Computed values

Hg2SSe (P-4m2)
functional: GGA-PBEsol
volume per atom: 27.2 Å^3/atom

Hf2GaAl (Cmmm), +2% (010) biaxial strain, out-of-plane dimension fixed
functional: DFT-LDA
remark: doubtful
⟨vF⟩: 4.396 10⁵ m/s

Au2O3 (auric oxide) (Fdd2)
functional: PET-OMat-S (machine-learned potential)
volume per atom: 13.8 Å^3/atom
experiment: volume 12.95 Å³/atom (diffraction)

MoSn2S2Se4 (P-3m1), 3 GPa
functional: rSCAN
remark: doubtful
electronic density of states near the Fermi level (within about 0.2 eV): 0.179 states/eV per atom

Ba2SrNiP3 (Cmce)
functional: GGA-PBE
volume per atom: 28.1 Å^3/atom

L21 Co2FeAl, in the unit cell of Co2FeSi
functional: GGA-PBE
nearest-neighbor distance averaged over all atoms: 2.434 Å
average Al-site bond length (8 nearest neighbors): 2.434 Å

Y2InGaO6 (P-6m2), +1% isotropic strain within the (0001) plane
functional: GGA-PBEsol
electron effective mass: 0.37 mₑ

MoSSe (P63mc)
functional: GGA-PBE
theoretical band gap: 0.71 eV
experiment: MoSSe (Janus 1H monolayer, P3m1): optical gap 1.75 eV (monolayer, 77 K, photoluminescence)